First-principles data

PBE run on ScInBN3 (#164) finished: softest optical mode frequency at q = 0 (negative if unstable) = -547.3 cm⁻¹
PBE+U run on FeMn3O7 (#148) finished: V/N = 11.6 Å^3/atom
MEAM (force field) run on omega-zirconium finished: bulk modulus B0 = 93 GPa; vs observed: bulk modulus = 104 GPa (ultrasonic interferometry at 6.9-10.9 GPa)
r2SCAN run on SbFeO2F2 (#15), at 6 GPa finished: length of lattice vector a = 11.72 Å, b-axis length = 4.837 Å, c lattice constant = 5.336 Å, ρ = 5.636 g/cm³, mean NN distance = 1.944 Å, d_min(Sb–first shell) = 1.999 Å; vs observed: SbFeO2F2 (C2/c): a = 11.913, b = 4.96, c = 5.5 Å (single crystal, 293 K, single-crystal X-ray diffraction, on the paper's own axes)
PET-MAD-S 1.6 (machine-learned potential) run on Ag2CdTl (#25) finished: V/N = 20.6 Å^3/atom
GFN1-xTB (tight binding) run on B2NAs (#12) finished: V/N = 10.2 Å^3/atom
AM05 run on TiV3O8 (P2/m), +1% biaxial strain in the (001) plane finished: magnetic moment per atom = 0.25 μB per atom
PBEsol run on GeZr3O8 (C222) finished: V/N = 13.4 Å^3/atom; vs observed: GeZr3O8 (I-42m): volume = 10.91 Å³/atom (diffraction)
optB88-vdW run on B2 MgAg (#221) finished: V/N = 18.3 Å^3/atom; vs observed: volume = 18.00 Å³/atom (diffraction)
PET-MAD-S 1.6 (machine-learned potential) run on CSi7 (#121) finished: V/N = 17.1 Å^3/atom
PBEsol run on GaAl3P2As2 (#156) finished: length of lattice vector a = 3.929 Å, c lattice constant = 12.92 Å, ρ = 3.484 g/cm³, mean NN distance = 2.397 Å
LDA run on BiInSTe2, free-standing 2D crystal (remark: doubtful) finished: IP = 5.60 eV